Calculated properties

In experiments on ErCrO4 (I41/amd), the volume is 12.89 Å³/atom (diffraction). ErCrO4 (No. 88) was studied in r2SCAN meta-GGA, where its volume equals 12 Å^3/atom.
Neutral v_O in scheelite-type yttrium orthovanadate (24-atom supercell, referenced to the pure elements) was studied in r2SCAN meta-GGA, where its E_f equals 5.3 eV.
Within SOGGA, the (101) surface of Ca3La4 (I4/mmm) (3.7 Å film) (remark: doubtful: the cells may differ in a second way, such as a distortion that only some of them made, so their differences needn't come from the stated change) is found to have a N(E) within ~0.2 eV of E_F of 1.878 states/eV per atom.
Within HSE06 hybrid DFT, the (101) surface of Y5PtZn4 (P4/mmm) (13.8 Å film) is found to have a vacuum work function of 3.4 eV.
Within HSE06 hybrid DFT, a (10-10)-oriented surface of Y6Ga2Al (No. 189) (20.2 Å slab) is found to have a N(E) within ~0.2 eV of E_F of 0.915 states/eV per atom.
A (11-20)-oriented surface of SrZrPI (No. 160) (8.1 Å slab) was studied in BLYP (remark: doubtful: it includes the strain energy of another functional's geometry), where its surface energy σ equals 0.3 J/m².
Zr2VSe6 (No. 12) was studied in HSE03, where its calculated bandgap energy equals 0.0 eV.
Within HSEsol, BaZn2Al5 (Immm) is found to have a N(E) within ~0.4 eV of E_F of 0.234 states/eV per atom.